Compound & Space group & Case & measured & Method & Remark & Result \\
\hline
Cr$_{2}$IBr$_{5}$ & - & 2D sheet, biaxial strain ε$_{∥}$ = -2% & - & GGA-PBEsol & - & mean NN distance 2.492 angstrom; geometric thickness (center to center of the outermost atoms) 3.075 angstrom; minimum first-shell coordination distance d$_{min}$ of Cr 2.467 angstrom; longest Cr–neighbour distance in the first coordination sphere 2.656 angstrom \\
cubic double perovskite MgSr2TeO6 & Fm-3m & - & - & GGA-PBEsol & - & formation enthalpy -2.38 eV per atom \\
ReFePtNi & Pmmm, orthorhombic & lattice parameters set to MnFePtNi values & - & LDA (VWN) & - & magnetic moment 0.46 Bohr magnetons per atom \\
Ru$_{2}$FeNi & C2/m, monoclinic & -1.2% biaxial strain parallel to (001) & - & GGA-PBEsol & - & longest Fe–neighbour distance in the first coordination sphere 2.615 angstrom; lattice strain Δd/d$_{0}$ of the (001) planes 1.085 % \\
zinc blende ZnS & F$\bar{4}$3m, cubic & -2% biaxial strain parallel to (001) & unstrained ZnS (F-43m): volume 19.09 Å³/atom (diffraction) & LDA & - & atomic volume 18.4 Å3/atom \\
TlScZr2O6 & Amm2 & on the lattice of TlAlZr2O6 & - & GGA-PBEsol & - & theoretical band gap 3.01 eV \\
MgZnSe$_{2}$ & R$\bar{3}$m, rhombohedral & under uniaxial strain of +2% in the [0001] direction & - & HSE06@PBE & - & theoretical band gap 1.01 eV \\
SrPbZr2O6 & I-42m & +1.5% biaxial strain in the (001) plane & - & mBJ & - & electron band mass 0.79 m_e \\
Ga$_{6}$N$_{3}$P$_{2}$As & P3m1, trigonal & - & - & GGA-PBEsol & - & theoretical band gap 0.00 eV \\
aluminum niobate & P$\bar{4}$2$_{1}$m, tetragonal & - & - & CHGNet 0.3.0 (machine-learned potential) & - & atomic volume 11.1 Å3/atom \\
TiNb$_{3}$Co$_{8}$ & P$\bar{4}$m2, tetragonal & - & - & MACE-MPA-0 (machine-learned potential) & - & incompressibility 217 GPa \\
rock-salt scandium bismuthide & Fm$\bar{3}$m, cubic & - & - & LDA & - & theoretical band gap 0.00 eV \\
RbFe11O17 & R3m & - & - & r²SCAN & - & highest spin magnetic moment among all atomic sites 4.090 μ_B \\
antiperovskite Sc$_{3}$InB & - & pressure: 3 GPa & - & AM05 & - & D(E) averaged from about 0.2 eV below to about 0.2 eV above E$_{F}$ 1.083 states/eV per atom \\
RuCoPdNi & Pmmm, orthorhombic & - & - & MACE-MPA-0 (machine-learned potential) & - & formation enthalpy 0.21 eV per atom \\
CdZn$_{3}$S$_{3}$Se & R3m, rhombohedral & - & - & HSE06@PBE & - & theoretical band gap 2.57 eV \\
antifluorite Li2S & Fm-3m & - & volume 15.62 Å³/atom (diffraction) & WC & - & atomic volume 15.6 Å3/atom \\
scandium tantalate & P$\bar{4}$m2, tetragonal & - & - & LDA & without LO-TO splitting & highest optical phonon frequency at Γ 697 1/cm \\
MgNiO$_{2}$ & C2/m, monoclinic & +1.5% biaxial strain parallel to (001) & - & WC+U & - & highest spin magnetic moment among all atomic sites 1.801 μ_B \\
β-brass (CuZn) & Pm-3m & at 10 GPa & CuZn (Pm-3m) at ambient pressure: volume 12.77 Å³/atom (diffraction) & rSCAN & - & atomic volume 11.7 Å3/atom \\
GaAlSb$_{2}$ & F$\bar{4}$3m, cubic & - & - & GGA-PBEsol & doubtful: the gap is so narrow that the bands may be inverted & electron band mass 0.03 m_e \\
HgZnSe2 & P3m1 & on the lattice of HgZnS2 & - & PBE0 & - & theoretical E$_{g}$^dir 1.436 eV \\
rock-salt ZnO & Fm-3m & - & ZnO (P63mc): band gap 3.3 eV (298 K) & r²SCAN & - & theoretical E$_{g}$^dir 2.598 eV \\
Al$_{3}$P$_{2}$As & P3m1, trigonal & under uniaxial strain of -0.75% in the [0001] direction & - & GGA-PBEsol & - & ⟨ε$_{⊥}$⟩ 0.165 % \\
B2 CoAl & Pm-3m & +2.25% uniaxial strain along [001], other dimensions held & - & GGA-PBEsol & - & lowest Γ-point phonon frequency excluding acoustic modes (imaginary reported as negative) 327.1 1/cm \\
Sc$_{3}$Ga$_{2}$N$_{5}$ & R$\bar{3}$m, rhombohedral & - & - & GGA-PBE & - & m$_{h}$* (harmonic average over directions) 0.496 m_e \\
Pb$_{2}$ScTaS$_{6}$ & C2/m, monoclinic & under uniaxial strain of +1% in the [100] direction & - & TPSS & - & m$_{h}$* (harmonic average over directions) 0.483 m_e \\
potassium bromide & Fm$\bar{3}$m, cubic & lattice parameters set to KI values & unstrained KBr (rock salt, Fm-3m): longitudinal speed of sound 3.051 km/s (single crystal, 300 K, Hill average of single-crystal constants, ultrasonic pulse), transverse speed of sound 1.696 km/s (single crystal, 300 K, Hill average of single-crystal constants, ultrasonic pulse), Debye temperature 177 K & SevenNet-0+D3(BJ) (machine-learned potential) & - & isotropic aggregate V$_{P}$ 1.908 km/s; transverse elastic wave velocity in the polycrystal 0.967 km/s; θ$_{D}$^el 91.93 K \\
CoNi$_{2}$Cu & P4mm, tetragonal & - & - & GGA-PBE & - & lattice constant a 2.493 angstrom; length of lattice vector c 7.170 angstrom; mass per unit volume 8.938 g cm⁻³; mean NN distance 2.479 angstrom; minimum first-shell coordination distance d$_{min}$ of Co 2.465 angstrom; longest Co–neighbour distance in the first coordination sphere 2.565 angstrom \\
Zn$_{4}$SSe$_{2}$Te & Aem2, orthorhombic & - & - & GGA-PBEsol & - & theoretical band gap 1.03 eV \\
MnCoPdNi & Pmmm, orthorhombic & - & - & PBE+D2 & - & D(E) averaged from about 0.2 eV below to about 0.2 eV above E$_{F}$ 1.043 states/eV per atom; mean carrier speed at the Fermi energy 2.865 10⁵ m/s; DOS spin polarization near E$_{F}$ -43.30 %; highest spin magnetic moment among all atomic sites 3.378 μ_B \\
1T-titanium diselenide & - & -1.2% biaxial strain parallel to (0001) & - & LDA & without LO-TO splitting & highest optical phonon frequency at Γ 322 1/cm \\